Calculated properties

Formula; Symmetry; System; observed; Theory; Remark; Result
CaPdAu; C2/m; -; -; DFT (PBEsol); -; N(E) within ~0.4 eV of E_F 0.359 states/eV per atom
cubic Cs₂ThCl₆; Fm3̄m, No. 225; Rb_Cs, 1 out of 8; -; DFT (PBEsol); -; ΔE_sub 0.27 eV
LaYNi4Sn2; P-6m2; (11-20) surface, 6.5 Å film; -; DFT (PBEsol); -; vacuum work function 3.75 eV
RhAlCl₆; -; Ni_Rh in a sheet, 1 out of 4; -; GAM; -; vacuum work function 6.92 eV
In3GaN4; I-42m; -; -; GFN1-xTB (tight binding); -; "arithmetic mean of the Voigt and Reuss shear moduli 35.18 GPa; E_VRH 92.29 GPa; C11 115.5 GPa; C12 65.76 GPa; C13 64.58 GPa; C33 115.0 GPa"
monoclinic ordered Ta₀.₅Nb₀.₅MoAs₄; Pm, No. 6; -; -; hybrid DFT (HSE06); -; atomic volume 17.2 Å3/atom
stannite Cu₂HgGeS₄; -; Pt_Cu, 1 out of 8; -; DFT (PBEsol); -; ΔE_sub 1.47 eV
orthorhombic Lu₂S₂Te(010) surface; Immm, No. 71; thickness t = 13.1 Å; -; r2SCAN+D3(BJ)-ATM+SOC; -; EA 3.39 eV
Rh₂O₃(II); -; (010)-oriented surface, thickness t = 10.3 Å; -; DFT (PBEsol); -; vacuum work function 5.54 eV
orthorhombic ordered ZrS₁.₅Se₀.₅; Pmn2₁, No. 31; two-dimensional structure, thickness of 4 layers; -; PET-MAD-S 1.6+D3(BJ) (machine-learned potential); -; cleavage energy E_cl 0.36 J m-2
orthorhombic In₂GaP₃; Pmm2, No. 25; Ge_P (site 4 of 4), 1 out of 12; -; hybrid DFT (HSE06); doubtful: it includes the strain energy of another functional's geometry; ΔE_sub 1.93 eV
tetragonal ZrO₂; P4₂/nmc, No. 137; -; ZrO2 (P21/c): bulk modulus 159 GPa (powder, 298 K, synchrotron X-ray diffraction under hydrostatic pressure); DFT (PBEsol); -; B_0 189 GPa
Ni₂InSn₂; -; (100)-oriented film, approximately 9 Å in thickness, {100}-oriented in the parent tetragonal frame, bismuth in place of the outermost tin; -; DFT (PBEsol); -; "average nearest-neighbour interatomic distance 2.596 Å; thickness d from the bottommost to the topmost atom 7.180 Å; minimum distance d_min from a substitution site to any atom in the rest of the slab 2.708 Å"
Co2Sb3; R-3c; neutral Sb interstitial, 30-atom cell, Co-rich; -; hybrid DFT (HSE06); doubtful: it includes the strain energy of another functional's geometry; energy of formation 2.06 eV
trigonal CaAuAs; P31m, No. 157; S_As (next to 3 Au and 6 Ca), 1 out of 9; -; DFT-LDA; doubtful: it includes the strain energy of another functional's geometry; ΔE_sub 0.19 eV
rhombohedral MgTe; R3m, No. 160; Se_Te (site 1 of 3), 1 out of 21; -; vdW-DF-C09; doubtful: it includes the strain energy of another functional's geometry; ΔE_sub -0.80 eV
Cd3Hg3S5Te; P3m1; neutral Te interstitial, 36-atom cell; -; DFT (PBEsol); -; calculated energy of the lowest unoccupied state relative to the highest occupied state 0.015 eV
Zr2WSi2; P4/mbm; (100) surface, 13.3 Å film; -; MS-PBEl; -; N(E) within ~0.2 eV of E_F 0.679 states/eV per atom
triclinic Si₄AsN₃O₂; P1, No. 1; -; -; DFT (r2SCAN); doubtful: the cell and its end members may not have kept one structure; enthalpy of mixing ΔH_mix from the Cmc21 end members Si₂N₂O and Si₂As₂O 192.7 meV atom⁻¹
tetragonal BeAg₂I₄(101) surface; I4̄2m, No. 121; thickness t = 16.7 Å; -; DFT (PBEsol); -; EA 3.33 eV
monoclinic Hf₂SnS₄Se₂; Cm, No. 8; two-dimensional structure, thickness of 2 layers; -; sX-LDA; doubtful; ionization energy 6.66 eV
rhombohedral Zr₂ZnN(112̄0) surface; R3̄m, No. 166; thickness t = 6.5 Å; -; r2SCAN+SOC; -; vacuum work function 3.11 eV
tetragonal Li₂CdSiSe₄; I4̄2m, No. 121; -; -; SCAN; -; calculated band gap E_g 2.24 eV
tetragonal HfPtNiZn; I4̄m2, No. 119; Zr_Hf, 1 out of 8; -; DFT (r2SCAN); -; ΔE_sub 0.10 eV
tetragonal Rh₄CuZnGa₂; P4/mmm, No. 123; Zn_Rh[0], supercell size: 32 atoms, reference: pure elements; -; DFT (r2SCAN); -; energy of formation 0.43 eV
orthorhombic Ba₂TiRuO₆; Cmmm, No. 65; La_Ba, 1 out of 6; -; hybrid DFT (HSE06); -; "spin polarization near E_F -99.68 %; total spin moment per cell 5 Bohr magnetons; largest local spin magnetic moment μ_spin 1.162 Bohr magnetons"
orthorhombic MnRe₃Au₄Ga₈; Fmm2, No. 42; -; -; MACE-MPA-0 (machine-learned potential); -; formation energy -0.01 eV/atom
monoclinic InAgCu₆Ni₄Sn₄; C2/m, No. 12; -; -; DFT (PBEsol); -; atomic volume 14.4 Å3/atom
monoclinic Pd₂Ag₅; C2/m, No. 12; Pb_Ag (site 1 of 3), 1 out of 20; -; PET-OMat-S (machine-learned potential); -; ΔE_sub 0.11 eV
monoclinic Sc₂RhGeSi; C2/m, No. 12; Va_Ge[0], periodic cell with 30 atoms; -; r2SCAN+SOC; -; N(E) within ~0.4 eV of E_F 0.601 states/eV per atom
wurtzite BP; -; Br_P, 6.25% Br substitution; undoped BP (F-43m): band gap 2.0 eV (300 K); HSE12; doubtful: the cell's symmetry or starting geometry may have kept it from a lower structure; "calculated maximum bandgap in the neighbourhood of the Fermi energy 1.094 eV; calculated energy of the lowest unoccupied state relative to the highest occupied state 0.330 eV"
tetragonal SrSm₂Al₂O₇; I4/mmm, No. 139; N_O (site 3 of 3), 14.3% N substitution; -; DFT (PBEsol); -; "calculated maximum bandgap in the neighbourhood of the Fermi energy 1.031 eV; calculated energy of the lowest unoccupied state relative to the highest occupied state 0.000 eV"